{"compound": "S₈SnTa₂W", "space_group": "No. 8", "system": "pressure: 1 GPa", "method": "rev-vdW-DF2", "remark": "doubtful: this method may have relaxed the cell to another structure than the given one", "density of states within about 0.4 eV of the Fermi level [states/eV per atom]": 0.366}
{"compound": "Rh4Ru", "space_group": "R-3m", "system": "on the lattice of Rh4Ni", "method": "HSE06", "calculated band gap [eV]": 0.00}
{"compound": "Y6SiGe5", "space_group": "C2", "method": "SevenNet-l3i5 (machine-learned potential)", "shear modulus (Hill average) [GPa]": 35.53, "Young's modulus (Hill average) [GPa]": 92.90, "Poisson's ratio (Hill average)": 0.307, "longitudinal speed of sound in a polycrystal [km/s]": 4.770, "transverse speed of sound in a polycrystal [km/s]": 2.515, "elastic Debye temperature [K]": 295.3}
{"compound": "C₄GeN₄O₄", "space_group": "No. 14", "method": "r2SCAN+D3(BJ)", "volume [Å³ per atom]": 14.0}
{"compound": "AlGaNp", "space_group": "No. 156", "method": "PET-OMat-S (machine-learned potential)", "formation energy [eV per atom]": -0.14}
{"compound": "cubic CaO₃Si perovskite", "system": "-1.5% uniaxial strain parallel to [001]", "method": "WC", "hole mass (harmonic mean over directions) [m_e]": 0.868, "energy relative to the unstrained cell [meV/atom]": 1.866, "uniaxial stress, positive in tension [GPa]": -4.509}
{"compound": "FeCo2Pt5", "space_group": "Cmmm", "method": "PBEsol", "magnetic moment [μB per atom]": 1.03}
{"compound": "Cd₇SeTe₇Zn", "space_group": "No. 160", "method": "r²SCAN", "electron effective mass [electron masses]": 0.10}
{"compound": "elpasolite AlCs₂F₆K", "method": "r²SCAN", "volume [Å³ per atom]": 17.4}
{"compound": "CsMgP", "space_group": "P4/nmm", "method": "MACE-MPA-0 (machine-learned potential)", "formation energy [eV per atom]": -0.61}
{"compound": "SSeSn₃Te", "space_group": "No. 5", "system": "C2 ordered phase, 71% dissimilar pairs", "method": "optB88-vdW", "volume [Å³ per atom]": 30.5}
{"compound": "CuF₆Pt", "space_group": "No. 163", "method": "PBEsol", "lowest optical phonon at the zone centre (negative if imaginary) [cm⁻¹]": -60.01}
{"compound": "Ba3La3LuO9", "space_group": "R3", "method": "PBEsol", "formation energy [eV per atom]": -3.16}
{"compound": "Ti3TaMn4", "space_group": "Pmmm", "method": "r²SCAN", "volume [Å³ per atom]": 13.3}
{"compound": "Ba₃CoIr₂La₆", "space_group": "No. 162", "method": "HSE06", "formation energy [eV per atom]": -0.30}
{"compound": "LiSe₂Yb", "space_group": "No. 166", "system": "lattice fixed to that of LiYbS₂", "method": "BEEF-vdW", "bulk modulus [GPa]": 80}
{"compound": "SrMnO3", "space_group": "R-3c", "method": "LAK", "remark": "not the ground state", "formation energy [eV per atom]": -2.60}
{"compound": "B1 SeZn", "method": "PET-MAD-S 1.6 (machine-learned potential)", "volume [Å³ per atom]": 18.8, "experiment": "SeZn (F-43m): volume 22.55 Å³/atom (diffraction)"}
{"compound": "AuH₆Rb₂Tl", "space_group": "No. 225", "method": "WC", "formation energy [eV per atom]": -0.16}
{"compound": "β-cristobalite-like CO₂", "method": "HSE06", "elastic constant C33 [GPa]": 341.5, "elastic constant C44 [GPa]": 183.7, "Poisson's ratio (Hill average)": 0.162, "longitudinal speed of sound in a polycrystal [km/s]": 10.39, "transverse speed of sound in a polycrystal [km/s]": 6.602, "elastic Debye temperature [K]": 1102, "experiment": "CO2 (Pa-3): Poisson's ratio 0.26 (80 K), longitudinal speed of sound 2.9 km/s (80 K, sound velocity measurement by Yamashita and Kato), transverse speed of sound 1.65 km/s (80 K, sound velocity measurement by Yamashita and Kato); CO2 (solid, Pa-3): Debye temperature 140 K (calorimetric, from low-temperature heat capacity)"}
{"compound": "MnRh2Pb4", "space_group": "P4/mmm", "method": "MACE-MPA-0 (machine-learned potential)", "remark": "not the ground state", "volume [Å³ per atom]": 22.4}
{"compound": "As₃Ga₄N", "space_group": "No. 8", "system": "sheared by +1.5% between the [010] and [100] axes", "method": "LDA", "density of states within about 0.2 eV of the Fermi level [states/eV per atom]": 0.052}
{"compound": "C₁₂H₈N₂O₄", "space_group": "No. 2", "system": "pressure: 4 GPa", "method": "r2SCAN+D4", "calculated band gap [eV]": 2.38}
{"compound": "Ba2HfNbO6", "space_group": "Fm-3m", "system": "+2% biaxial strain in the (111) plane", "method": "HSE06", "calculated band gap [eV]": 0.00}